We ran r²SCAN on a (11-20) slab of rhombohedral CdHgSTe (space group R3m) (6.5 Å film) and found that its electron affinity is 4.33 eV. We ran PBE+D3(BJ) on a (100) slab of monoclinic InGaO3 (19.1 Å film) and found that its electron affinity is 5.01 eV. We ran GGA-PBE on a 2D slab of Bi2TeSSe and found that its electron affinity is 4.95 eV. We ran HSE06 on the (11-20) surface of Al4P2AsSb (space group R3m) (10.1 Å film) and found that its electron affinity is 4.31 eV. We ran GGA-PBEsol on a (001) film of PbF2 (about 8 Å thick, with Cd for the outermost Pb) and found that its electron affinity is 3.64 eV. Experimentally, SrTe (Fm-3m) has an electron affinity of 2.4 eV (temperature dependence of conductivity and thermionic emission). When the (110) surface of rock-salt SrTe (space group Fm-3m) (14.0 Å film) is calculated with HSE06+D3(BJ), the electron affinity is 2.39 eV. We ran GGA-PBE on a (010) slab of orthorhombic yttrium scandium indium nitride YSc2In2N5 (space group Imm2) (7.0 Å film) and found that its electron affinity is 2.71 eV. When a (11-20) slab of rhombohedral BAlSb2 (space group R3m) (8.1 Å film) is calculated with GGA-PBE, the electron affinity is 4.33 eV. When a (10-10) slab of 4H-silicon carbide (10.7 Å film, hydrogen-capped) is calculated with PBE+D3, the electron affinity is 2.43 eV. Experiment gives Te (P3121) an electron affinity of 4.6 eV. When a (0001) slab of t-tellurium (11.9 Å film) is calculated with GGA-PBEsol, the electron affinity is 5.43 eV. We ran PBE0@PBE on a (0001) slab of beta-germanium nitride (7.7 Å film) and found that its electron affinity is 4.26 eV. When a (110) slab of tetragonal Pb4TeSSe2 (space group P4mm) (15.4 Å film) is calculated with r²SCAN, the electron affinity is 3.79 eV. We ran PBE+D3(BJ) on the (100) surface of LiGaS2 (space group Pna21) (13.1 Å film) and found that its electron affinity is 3.66 eV. When a sheet of GeSb2Se2Te2 (space group R3m) (1 layer) is calculated with rev-vdW-DF2 (remark: doubtful), the electron affinity is 5.26 eV. We ran GGA-PBE on the (010) surface of Ga3P2As (space group Imm2) (17.8 Å film) and found that its electron affinity is 4.12 eV. We ran rev-vdW-DF2 on a sheet of GeSb2STe3 (space group R3m) (2 layers) (remark: doubtful) and found that its electron affinity is 4.74 eV. When a (11-20) thin film of cadmium sulfide (about 8 Å thick, with Te for the outermost S) is calculated with BLYP, the electron affinity is 3.51 eV. We ran LDA on a (11-20) slab of trigonal scandium indium aluminum nitride ScInAl2N4 (space group P3m1) (5.0 Å film) and found that its electron affinity is 3.88 eV. We ran GGA-PBEsol on the (100) surface of CsCNO (space group Pnma) (7.8 Å film) and found that its electron affinity is 1.29 eV. We ran r²SCAN on the (111) surface of cubic Ag2O (space group Pn-3m) (10.9 Å film) and found that its electron affinity is 4.43 eV. We ran HSE06@PBE on a 2D slab of paraguanajuatite (bismuth selenide) (1 layer) and found that its electron affinity is 4.80 eV. We ran PBE+D3(BJ) on a (11-20) slab of rhombohedral RbLuOS (space group R3m) (7.4 Å film) and found that its electron affinity is 1.82 eV. Measurements on HfO2 (phase not stated) find an electron affinity of 2.7 eV. We ran rev-vdW-DF2 on a (100) slab of t-hafnium oxide (21.6 Å film) and found that its electron affinity is 2.33 eV. We ran HSE06@PBE on a (11-20) slab of rhombohedral lithium niobium bismuth oxide Li2NbBiO6 (space group R-3) (5.2 Å film) and found that its electron affinity is 5.28 eV. When SnS2 (P-3m1) is measured, the electron affinity is 4.16 eV (single crystal, 300 K, slight surface contamination, possible band bending, XPS and IPES). When a (110) slab of cubic tin disulfide (space group Pa-3) (6.8 Å film) is calculated with HSE06, the electron affinity is 5.15 eV. When a (100) slab of tetragonal zirconium titanate (space group I-4m2) (7.8 Å film) is calculated with GGA-PBEsol, the electron affinity is 3.85 eV. We ran HSEsol on a 2D slab of Cr2O2BrCl and found that its electron affinity is 4.10 eV. We ran PBE0@PBE on a (110) slab of cubic barium yttrium tantalate (6.0 Å film) and found that its electron affinity is 2.19 eV. We ran r²SCAN on the (110) surface of zinc-blende FeN (space group F-43m) (6.0 Å film) and found that its electron affinity is 5.05 eV. We ran LDA on a (010) slab of orthorhombic strontium calcium hydride SrCaH4 (space group Pmc21) (6.9 Å film) and found that its electron affinity is 1.51 eV. We ran SCAN on a (100) slab of orthorhombic gallium aluminum phosphide Ga2AlP3 (space group Imm2) (5.8 Å film) and found that its electron affinity is 5.11 eV. We ran PW91 on a (111) slab of diamond cubic silicon (space group Fd-3m) (15.7 Å film, hydrogen-capped) and found that its electron affinity is 3.88 eV.